Computed values

[HSE06+D3(BJ)] AgP2BiSe6, sheet: computed direct band gap = 2.472 eV
[HSE06@PBE] orthorhombic silicon diselenide: computed direct band gap = 2.872 eV
[HSE06@PBE] trigonal SnGeSi2O8 [P3, No. 143], at 8 GPa: computed direct band gap = 4.907 eV
[LDA+U] trigonal ordered Mg0.5Zn0.5O [P3m1, No. 156]: computed direct band gap = 2.208 eV [measured: Mg0.5Zn0.5O (alloy, P63mc): band gap = 4.5 eV (film)]
[PBEsol] rhombohedral ordered Al0.5In0.5N [R-3m, No. 166], +1.5% uniaxial strain along [0001]: computed direct band gap = 2.356 eV [measured: Al0.5In0.5N (alloy, wurtzite, P63mc): optical gap = 2.56 eV (film, sputtered on sapphire, degenerate n-type 10^20-10^21 cm-3, Burstein-Moss shifted)]
[HSE06] ZrSnS4, sheet: computed direct band gap = 1.764 eV
[PBE+D3(BJ)] monoclinic ordered GaSe0.625S0.375 [Cm, No. 8], -2.4% biaxial strain in the (100) plane: computed direct band gap = 1.475 eV
[PBE0] orthorhombic K2Te3 (potassium tritelluride) [Pnma, No. 62]: computed direct band gap = 2.274 eV
[PBE] tetragonal lead titanium tin oxide (Pb2TiSnO6) [P4/mmm, No. 123], at 5 GPa: computed direct band gap = 1.852 eV
[HSE06] rhombohedral Ca2SiCO6 [R32, No. 155], +2.4% biaxial strain in the (0001) plane: computed direct band gap = 5.587 eV
[PBE0@PBE] Ge3SiO8 [R-3]: computed direct band gap = 4.045 eV
[r²SCAN+rVV10] trigonal In3GaSe2S2 [P3m1, No. 156], at 6 GPa: computed direct band gap = 1.274 eV
[HSE06@PBE] WSSe, 2D sheet, +4% uniaxial strain along a shortest lattice vector: computed direct band gap = 1.909 eV
[HSE06@PBE] trigonal ordered MoSe1.5Te0.5 [P3m1, No. 156]: computed direct band gap = 1.691 eV [measured: MoSe1.5Te0.5 (alloy, P63/mmc): optical gap = 1.42 eV (1 layer, photoluminescence peak)]
[LDA] rocksalt cesium chloride, at 4 GPa: computed direct band gap = 4.794 eV [measured: CsCl (Pm-3m) at ambient pressure: band gap = 8.3 eV]
[GW (G0W0@PBE)] trigonal Lu2O2S (lutetium oxysulfide) [P-3m1, No. 164] (remark: doubtful): computed direct band gap = 4.030 eV [measured: band gap = 4.48 eV (powder, diffuse reflectance)]